Computed values

formula & symmetry & case & observed & theory & remark & result \\
\hline
TiAl3-type Pd3V & - & -1% biaxial strain in the (001) plane & - & r²SCAN & - & strain normal to the (001) plane 1.119 % \\
Si & C2/m & +1% uniaxial strain along [100] & unstrained Si (Fd-3m): volume = 20.02 Å³/atom (298 K, diffraction) & r²SCAN & - & volume 21.0 Å³/atom \\
Ga2AlAs3 & P3m1 & at 2 GPa & - & WC & - & computed band gap 0.82 eV \\
alpha′-InAg3 & Pm-3m & +1% uniaxial strain along [111], other dimensions held & - & HISS & without LO-TO splitting & top optical phonon 144 cm-1 \\
TiAs2O6Cl2 & P-3 & - & - & rVV10 & without LO-TO splitting & top optical phonon 870 cm-1 \\
scandium orthotantalate & I-4m2 & - & - & r²SCAN & - & energy of formation -3.48 eV/atom \\
MoNi2 intermetallic & Cmcm & - & - & HISS & - & density of states within about 0.2 eV of the Fermi level 0.332 states/eV per atom \\
Mg2CdHgZnS5 & Cm & - & - & PBEsol & - & mean electronic relative permittivity 5.782; long-wavelength refractive index (mean over directions) 2.405 \\
sodium rhodium selenide (NaRhSe2) & P-3m1 & - & - & PET-OMat-S (machine-learned potential) & - & energy of formation -0.70 eV/atom \\
Al2Cu2NiIrTi2 & P-4m2 & - & - & PBEsol & - & phonon-limited resistivity at 300 K 62.9 μΩ cm \\
indium gallium arsenide (In3Ga2As5) & Imm2 & on the lattice of In3Ga2P5 & - & HSE06 & - & computed band gap 1.32 eV \\
SiP & I4mm & - & SiP (Cmc21): band gap = 1.71 eV & PBEsol & - & computed band gap 0.00 eV \\
molybdenum palladium silicide (Mo4PdSi5) & P4/mmm & - & - & MS-B86bl & - & computed band gap 0.00 eV \\
cobalt platinum germanide (CoPtGe) & F-43m & on the lattice of RhPtGe & - & r²SCAN & without LO-TO splitting & top optical phonon 225 cm-1 \\
WRuAg2 intermetallic & Ama2 & - & - & vdW-DF-cx & - & density of states within about 0.2 eV of the Fermi level 0.542 states/eV per atom \\
SiGe3 & R-3m & - & - & r²SCAN & - & lowest optical phonon at the zone centre (negative if imaginary) 58.92 cm⁻¹ \\
gallium aluminum arsenide (GaAl6As7) & I-4m2 & - & - & HSE06 & - & computed band gap 2.09 eV \\
Be2Si2P3Sb & C2 & - & - & N12 & - & hole mass (harmonic mean over directions) 0.290 m_e; shear modulus (Hill average) 68.34 GPa; Young's modulus (Hill average) 165.7 GPa; Poisson's ratio (Hill average) 0.212; longitudinal speed of sound in a polycrystal 7.410 km/s \\
anatase TiO2 & I41/amd & - & smallest direct gap = 3.98 eV (anatase, experiment quoted from earlier work) & HSE06 & - & computed smallest direct gap 3.966 eV \\
2H-germanium & - & -2% uniaxial strain along [1-100] & - & r²SCAN & - & lowest optical phonon at the zone centre (negative if imaginary) 57.36 cm⁻¹ \\
sulfurous anhydride & Aea2 & - & volume = 18.45 Å³/atom (143 K, diffraction) & rVV10 & - & volume 16.8 Å³/atom \\
ZrNbWAl9 & Fmm2 & - & - & SG4 & doubtful: it includes the strain energy of another functional's geometry & energy of formation -0.35 eV/atom \\
Zn3CdSe3Te & R3m & on the lattice of MgZn3Se3Te & - & PET-MAD-S 1.6 (machine-learned potential) & without LO-TO splitting & top optical phonon 238 cm-1 \\
Al7P4As3 & R3 & - & - & DD-r2SCANH & - & computed band gap 2.48 eV \\